PBEsol gives gamma′-trinickel aluminide a C33 of 274 GPa, a C44 of 147 GPa and a C66 of 147 GPa. In experiments on Ni3Al (Pm-3m), the C44 is 125 GPa (L1_2, single crystal, 298 K).
PBEsol predicts that Cs2In2(Te4O10)(TeO3)2 [P-1] has a ΔHf of -1.33 eV atom⁻¹.
RPBE gives filled skutterudite PrFe4P12 a mean atomic volume of 14.3 Å^3/atom. In the lab, PrFe4P12 (Im-3) shows a volume of 14.03 Å³/atom (diffraction).
PBE0 predicts that monoclinic beryllium hexaaluminate (BeAl6O10) [#14] has a ΔHf of -3.14 eV atom⁻¹. Experiment gives BeAl6O10 (phase not stated) a formation enthalpy of -5624 kJ/mol (298 K).
PBE0 predicts that Ni31Si12 [P321] has an a-axis lattice constant of 6.568 Å and a unit-cell parameter c of 12.203 Å. Experiment gives it a = 6.667, c = 12.277 Å (γ, Ni31Si12 type).
BLYP predicts that body-centered tetragonal indium metal has an a-axis lattice constant of 3.396 Å and a unit-cell parameter c of 5.374 Å. As measured, it has a = 4.598 Å (tetragonal, 298 K, face-centred cell).
HSE06 with spin-orbit coupling predicts that defect chalcopyrite zinc gallium sulfide [#82] (based on the r2SCAN crystal structure) has a calculated bandgap of 3.51 eV.
LAK gives cubic dimagnesium plumbide (Mg2Pb) [#225] a G_iso of 27.2 GPa, a Young's modulus of a randomly oriented polycrystal of 64.9 GPa, an isotropic Poisson's ratio of 0.192, a C11 of 64.9 GPa, a C12 of 20.2 GPa and a C13 of 20.2 GPa. Experiment gives it a shear modulus of 28.4 GPa (Voigt average from measured stiffnesses), a Young's modulus of 68.2 GPa, a Poisson's ratio of 0.21, a C11 of 71.7 GPa and a C12 of 22.1 GPa.
BLYP predicts that orthorhombic YTiO3 has a ΔHf of -3.35 eV atom⁻¹.
optB86b-vdW predicts that zirconium nickel stannide half-Heusler has a ΔHf of -0.72 eV atom⁻¹.
vdW-DF3-opt2 predicts that layered LiVO2 [R-3m] has a mean atomic volume of 8.5 Å^3/atom.
HSE06 gives orthorhombic strontium zirconium oxide (SrZrO3) [#62] (based on the r2SCAN crystal structure) a calculated bandgap of 5.31 eV.
BEEF-vdW gives Hf3Si2 [P4/mbm] an a-axis lattice constant of 7.020 Å and a unit-cell parameter c of 3.664 Å. As measured, Hf3Si2 (P4/mbm) has a = 7 Å (U3Si2 type).
vdW-DF2 gives alpha-MnS [Fm-3m] an a-axis lattice constant of 5.291 Å. When it is measured, a = 5.223 Å (rock salt, 298 K, X-ray diffraction).
PBEsol gives Ag2CrO4 [Pnma] a ΔHf of -1.07 eV atom⁻¹. As measured, Ag2CrO4 (Pnma) has a formation enthalpy of -731.5 kJ/mol (298 K, Barin's thermochemical tables).
RPBE gives orthorhombic Ca-Zn compound CaZn2 [#74] an a-axis lattice constant of 4.653 Å, a lattice parameter b of 7.485 Å and a unit-cell parameter c of 7.723 Å. Experimentally, it has a = 4.591, b = 7.337, c = 7.667 Å (on the paper's own axes).